DFT results

Formula, Space group, Case, Theory, Remark, Result, lab value
tetragonal Nb4Fe5Ge, P4/mmm, -, DFT (r2SCAN), -, N(E) within ~0.2 eV of EF 0.852 states/eV per atom; spin polarization near EF 25.26 %; max. atomic spin moment ms 2.426 μB, -
rhombohedral InGa6P3As4, R3m, +1% biaxial strain in the (0001) plane, PET-OMAD-S+D3(BJ) (machine-learned potential), -, atomic volume 22.0 Å3/atom, -
rhombohedral ZrMoN2, R-3m, -, DFT-PBEsol, -, N(E) within ~0.2 eV of EF 0.529 states/eV per atom; mean Fermi speed 4.956 10⁵ m/s, -
cubic perovskite KNbO3, -, "+1% uniaxial strain along [001], other dimensions held", HSE06+BSE, -, median photon energy hν for optical transitions 5.187 eV, -
B8 MgTe, -, -, PBEsol+D3(BJ)+SOC, -, computed band gap 0.54 eV, MgTe (phase not stated): band gap = 3.5 eV (approximate value)
hexagonal ZrTe2, P63mc, +2.4% uniaxial strain along [11-20], r2SCAN+D3(BJ), -, N(E) within ~0.2 eV of EF 0.229 states/eV per atom; E(ε) − E(0) 3.725 meV per atom; uniaxial stress (tension positive) 1.598 GPa, -
orthorhombic CdAlF5, Immm, -, optB88-vdW, doubtful, direction-averaged hole mass mh (harmonic mean) 4.092 m0, -
monoclinic In5AlGa2PAs7, Pm, "-4.5% biaxial strain in the (100) plane, other dimensions held", evGW@r2SCAN, -, computed band gap 1.22 eV, -
monoclinic MgCd5Se3Te3, Pm, -, HSE12s, -, computed lowest direct band-gap energy E_dir 1.383 eV, -
rhombohedral CaSb2RuO6, R3, -3% uniaxial strain along [0001], hybrid DFT (HSE06), -, atomic volume 15.2 Å3/atom, -
cubic NbPt3, Pm-3m, +0.75% uniaxial strain along [001], MACE-MPA-0 (machine-learned potential), -, atomic volume 16.0 Å3/atom, unstrained NbPt3 (P21/m): volume = 15.35 Å³/atom (diffraction)
tetragonal KAuH3, I4/mmm, -, SCAN, -, computed band gap 1.96 eV, -